ordered Ta0.6Nb0.4C (space group #12), neutral Va_C defect (site 2 of 3), 30-atom cell, from the pure elements by r2SCAN (remark: doubtful: it includes the strain energy of another functional's geometry) → formation energy E_f 0.5 eV
lanthanum yttrium oxide (space group #156), N_O defect (site 7 of 9), 11.1% N by revPBE (remark: doubtful: the moment doesn't fit the electron count, so bands are partly filled on this k-mesh) → total magnetic moment per cell 0.510 μ_B, largest on-site spin moment 0.373 μ_B
ordered Si0.75Ge0.25C (space group #215) by r2SCAN → bulk modulus 220 GPa
wurtzite MgO (space group P63mc), neutral Mg vacancy, 48-atom cell by r2SCAN → total magnetic moment per cell 2 μ_B, largest on-site spin moment 0.481 μ_B
RuCuAl2 (space group P4/mmm), (110) surface, 8.5 Å film by MACE-MPA-0 (machine-learned potential) → surface energy 1.6 J/m2
Li4GeS2O2 (space group Cmcm) by vdW-DF → heat of formation -1.6 eV per atom
wurtzite BeO (space group P63mc), (10-10) surface, 9.3 Å film by PBE → E_vac − E_CBM 1.4 eV [lab value: BeO (P63mc): electron affinity = 1.5 eV]
NaCl-type strontium sulfide (001) surface, 14.8 Å film by HSEsol → E_vac − E_CBM 2.0 eV
WC-type chromium monocarbide (11-20) surface, 5.3 Å film by optB88-vdW (remark: doubtful: it includes the strain energy of another functional's geometry) → surface energy 3.9 J/m2
Au1 O2 Sc1 (space group #194) by MACE-MPA-0 (machine-learned potential) → cell volume per atom 14 Å³ per atom
N2 Sc1 Ti1 (space group #123) by rSCAN (remark: doubtful: it includes the strain energy of another functional's geometry) → enthalpy of mixing ΔH_mix from the Fm-3m end members ScN and TiN 32.96 meV per atom
Ag2IBr (space group P4/nmm), (100) surface, 6.4 Å film by PBE → surface energy 0.1 J/m2
3R-MoSSe (space group R3m), sheet, 2 layers by HSE06 → theoretical minimum direct band gap 1.683 eV
α-lithium gallate (11-20) surface (space group #166), 8.7 Å film by PBEsol → ionization potential 6.0 eV
Hg1 Se3 Te2 Zn4 (space group #160) by PBEsol (remark: doubtful: the k-mesh, or the interpolation on it, may be too coarse) → cell volume per atom 26 Å³ per atom
Mo3 S2 Se1 Te3, two-dimensional crystal by PBEsol → mean nearest-neighbour (NN) spacing 2.505 angstrom, z_max − z_min of the atomic positions 3.803 angstrom, lattice parameter along the a axis 3.338 angstrom, unit-cell edge length b 17.25 angstrom, average bond length from S to its 3 closest atoms 2.402 angstrom, average bond length from Se to its 3 closest atoms 2.525 angstrom
B2 nickel monoaluminide (110) surface, 10.1 Å film by PBE (remark: doubtful: it includes the strain energy of another functional's geometry) → surface energy 1.5 J/m2
Mo1 Nb1 W1 (010) surface (space group #42), 9.0 Å film by PBEsol → DOS near EF (about ±0.2 eV) 0.758 states/eV per atom
sodium telluride, (110)-cut slab, about 8 Å thick, with Li for the outermost Na by HSE06@PBE → theoretical electronic band gap 2.8 eV
LaCuNCl (space group R3m) by PET-OMat-S (machine-learned potential) → heat of formation -1.2 eV per atom
C1 N1 Nb2 (space group #44), O_N defect, 1 in 8 by r2SCAN → substitutional energy -2.2 eV
CrO2, (001) film, about 7 Å thick, with Se for the outermost O by PBE → work function φ 4.8 eV
Bi2 Sb2 Se3 Te3 (space group #6), two-dimensional crystal, 1 layer by PBE+D3(BJ) (remark: doubtful) → E_vac − E_CBM 4.7 eV
YNbSi4 (space group Amm2) by PBE → lattice parameter along the a axis 3.669 angstrom, unit-cell edge length b 3.671 angstrom, cell parameter along the c axis 15.42 angstrom, D_calc 4.705 g/cm3, mean nearest-neighbour (NN) spacing 2.575 angstrom, separation of the closest pair of atoms 2.371 angstrom
Cu2O (space group Pn-3m), (111) surface, 9.8 Å film by AM05 → E_vac − E_CBM 4.3 eV [lab value: Cu2O (cuprite, Pn-3m): electron affinity = 3.2 eV]
As1 Nb1 P1 Ta1 (010) surface (space group #44), 5.1 Å film by r2SCAN → DOS near EF (about ±0.2 eV) 0.887 states/eV per atom
ordered Si0.5Ge2.5N4 (space group #82) by revTPSS → electron band mass 0.24 m_e
GaAl4 (space group P-1), neutral B interstitial, 35-atom cell by PBE+D4 → DOS near EF (about ±0.4 eV) 0.381 states/eV per atom
In2Ga2AlAs5 (space group Cm), (010) surface, 8.2 Å film by SCAN (remark: doubtful: it includes the strain energy of another functional's geometry) → surface energy 0.6 J/m2
In3Al2As5 (space group R3m), (11-20) surface, 4.2 Å film by LDA (remark: doubtful: it includes the strain energy of another functional's geometry) → surface energy 0.6 J/m2
CaCl2 (space group R-3m), sheet, 1 layer by rev-vdW-DF2 → ionization potential 8.4 eV
MoW2S3Te3, sheet by r2SCAN+D3(BJ) → average in-plane Young's modulus of the sheet 116.4 N/m